DFT results

PBEsol gives Y2Ge2O7 (P43212) (remark: without LO-TO splitting) a highest Γ-point phonon frequency of 857 cm-1. optB88-vdW gives Se₆TaW₂ (Cm) (remark: doubtful: it includes the strain energy of another functional's geometry) a formation energy of -0.6 eV/atom. PBEsol gives CrO₆Sr₂Ta (P4/mbm) (remark: not the ground state) a total magnetic moment per atom of 0.3 μB/atom. In experiments on CdS (Fm-3m) at ambient pressure, a = 5.464 Å (powder). In experiments on CdS (greenockite, P63mc) at ambient pressure, the density is 4.9 g/cm³ (298 K). HSE06 predicts that B1 cadmium sulfide (under 5 GPa) has a cell parameter a of 5.361 angstrom, a calculated density of 6.229 g/cc, an average nearest-neighbor distance ⟨dNN⟩ of 2.680 angstrom, a minimum first-shell coordination distance d_min of Cd of 2.680 angstrom, a longest Cd bond length in the first coordination shell of 2.680 angstrom and a volumetric change of -5.299 %. Experiment gives C8H18N2O4 (C2/m) a volume of 8.38 Å³/atom (298 K, diffraction). r2SCAN+rVV10 gives C₈H₁₈N₂O₄ (C2/m) a volume per atom of 8 A^3/atom. SevenNet-0 (machine-learned potential) predicts that dihafnium silicide (Hf₂Si) (P-62m) has a volume per atom of 19 A^3/atom. HSE06 predicts that Y4SiPTeSe (Imma) (C2/m order with 100% unlike pairs) has a density of states within about 0.4 eV of the Fermi energy of 0.215 states/eV per atom. r2SCAN gives TaNb2Co2Al7 (Cm) (-0.75% uniaxial strain along [010]) a density of states within about 0.4 eV of the Fermi energy of 0.611 states/eV per atom, a strain energy per atom of 0.863 meV atom⁻¹ and an applied uniaxial stress (σ > 0 for tension) of -2.330 GPa. CHGNet 0.3.0+D3(BJ) (machine-learned potential) gives C12H11Cl3CoN6 (P-1) (at 1 GPa) a lowest Γ-point phonon frequency excluding acoustic modes (imaginary reported as negative) of 10.17 cm-1. MS-PBEl gives CrRh₆Ru₂ (C2/m) ((001) biaxial strain, ε = +1.2%) a density of states within about 0.2 eV of the Fermi energy of 1.081 states/eV per atom. r2SCAN predicts that Hg3SeTe2 (I-4m2) (at 4 GPa) (remark: without LO-TO splitting) has a highest Γ-point phonon frequency of 166 cm-1. MACE-MPA-0 (machine-learned potential) predicts that Fe₆Mn₂PdPt (P4mm) has a second-order elastic constant C44 of 106.7 GPa, a Poisson's ratio (Voigt–Reuss–Hill average) of 0.298, a longitudinal wave speed cL in a polycrystal of 4.748 km s⁻¹, a speed of sound (shear waves, polycrystal) of 2.549 km s⁻¹ and a θD^el of 366.1 K. r2SCAN gives Lu2N (P63mc) a calculated density of 10.71 g/cc, an average nearest-neighbor distance ⟨dNN⟩ of 2.350 angstrom, a cell parameter a of 3.401 angstrom, a lattice parameter c of 11.27 angstrom and a ⟨dNN⟩ (Lu site, 3-fold coordination) of 2.360 angstrom. PBEsol predicts that Cu₃V (P6₃/mmc) (remark: not the ground state) has a total magnetic moment per atom of 0.4 μB/atom. MACE-MPA-0 (machine-learned potential) gives La5AgS8 (I-4) a volume per atom of 24 A^3/atom. GFN1-xTB (tight binding) gives HfTi3Se8 (C2/m) (at 1 GPa) (remark: doubtful: it relaxed to a cell whose proportions differ from the given one's by over 8%) a density of states within about 0.4 eV of the Fermi energy of 1.634 states/eV per atom.